PBEsol gives MgZn4O5 in P3m1 a volume of 11.9 Å³/atom.
PET-MAD-S 1.6 (machine-learned potential) gives Pb2SnTiO6 in #99 (+2.4% [110] uniaxial strain) a volume of 13.4 Å³/atom.
rev-vdW-DF2 predicts that W2MoSi6 in #21 (-0.5% (001) biaxial strain) has a volume of 13.4 Å³/atom.
LDA predicts that In2Al3NP4 in #160 (at 6 GPa) has a volume of 18.6 Å³/atom.
optB88-vdW gives Pt2S2SeTe in Cm (-3% uniaxial strain along [100]) a volume of 20.7 Å³/atom.
PBEsol gives manganese metagermanate ilmenite (at 15 GPa) a volume of 9.7 Å³/atom. As measured, MnGeO3 (Pbca) at ambient pressure has a volume of 12.07 Å³/atom (diffraction).
PBEsol gives Co3NiCu in #160 a volume of 10.6 Å³/atom.
PBEsol gives Ta3W2C5 in #12 (-3% (001) biaxial strain) a volume of 10.3 Å³/atom.
PBE+D3 predicts that rock-salt SrO in Fm-3m (at 20 GPa) (remark: doubtful) has a volume of 14.6 Å³/atom. In experiments on SrO (Fm-3m) at ambient pressure, the volume is 17.18 Å³/atom (diffraction).
MACE-MPA-0+D3(BJ) (machine-learned potential) predicts that CsLiTa2O6 in #38 has a volume of 13.4 Å³/atom.
MACE-MPA-0 (machine-learned potential) gives MgZn2O3 in #8 (-1% [010] uniaxial strain) a volume of 12.3 Å³/atom.
PET-OMAD-S (machine-learned potential) predicts that MoIr in #187 has a volume of 14.6 Å³/atom. When MoIr (Pmma) is measured, the volume is 14.64 Å³/atom (diffraction).